DFT results

hexagonal RbSc(SeO3)2 in P63mc, No. 186, on the r2SCAN structure by G0W0 from PBE → calculated band gap 7.13 eV [observed: optical gap 4.9 eV (298 K, UV-vis diffuse reflectance)]
rock-salt RbF in Fm-3m by vdW-DF2 → TO phonon at Γ 159 cm⁻¹ [observed: zone-centre TO phonon 155.9 cm⁻¹ (300 K)]
β-NaFeO2 by RPBE → spin moment of Fe 3.31 μB [observed: ordered moment 4.2 μB (β, for Fe, 290 K)]
MgO in Fm-3m by PBE+D3 → elastic constant C33 302 GPa, elastic constant C44 146 GPa, elastic constant C66 146 GPa [observed: C44 151.4 GPa (NaCl type, single crystal)]
alpha-Tl by vdW-DF3-opt2 → longitudinal speed of sound 1.91 km/s, transverse speed of sound 0.769 km/s, Debye temperature 81.7 K [observed: longitudinal speed of sound 1630 m/s, or 1.63 km/s (293 K), transverse speed of sound 480 m/s, Debye temperature 78.5 K (low-temperature value)]
geversite (PtSb2) by r²SCAN → isotropic shear modulus 70.5 GPa, isotropic Young's modulus 176 GPa, isotropic Poisson's ratio 0.250, elastic constant C11 245 GPa, elastic constant C12 53.8 GPa, elastic constant C13 53.8 GPa [observed: C11 260 GPa (pyrite, single crystal, 298 K, ultrasonic pulse-echo), C12 68 GPa (pyrite, single crystal, 298 K, ultrasonic pulse-echo)]
cubic EuOs4Sb12 in Im-3, No. 204 by RPBE → volume 25.2 Å³/atom
C40 NbSi2 in P6222 by revTPSS → lattice constant a 4.768 Å, lattice constant c 6.576 Å [observed: a = 4.79, c = 6.583 Å (hexagonal, powder, X-ray diffraction)]
ZrGeTe4 in Cmc21, on the r2SCAN+rVV10 structure by G0W0 from HSE06 → calculated least direct gap 1.01 eV
monoclinic Mo2S3 in P21/m, No. 11 by vdW-DF2 → formation energy -0.71 eV/atom [observed: formation enthalpy -102 kcal/mol (298 K)]
β-PbO2 in P42/mnm, No. 136 by PET-OMat (a learned potential that was trained on PBE), at its own relaxed structure and not DFT's → formation energy -0.82 eV/atom [observed: formation enthalpy -277.4 kJ/mol, or -0.9584 eV/atom (plattnerite, 298.15 K)]
alpha-Cr2O3 by PET-OMat, Reuss's bound at 300 K, on a structure that the potential relaxed and DFT didn't → bulk modulus 188 GPa [observed: bulk modulus 231 GPa (eskolaite, isothermal, high-pressure XRD)]
BaZnF4 in Cmc21 by SCAN → bulk modulus 63 GPa
orthorhombic CsSmCdSe3 in Cmcm, No. 63 by revPBE → lattice constant a 4.416 Å, lattice constant b 16.819 Å, lattice constant c 11.504 Å [observed: a = 4.3, b = 15.779, c = 11.201 Å (153 K, diffraction, on the paper's own axes)]
orthorhombic CsB3O5 in P212121, No. 19 by PBE+D3 → lattice constant a 5.995 Å, lattice constant b 8.478 Å, lattice constant c 9.797 Å [observed: a = 6.18, b = 8.48, c = 9.17 Å (diffraction, on the paper's own axes)]
B1 SrO by r²SCAN (remark: of the electrons alone, at long wavelengths) → refractive index 1.88, birefringence 0.000 [observed: refractive index 1.87 (average index)]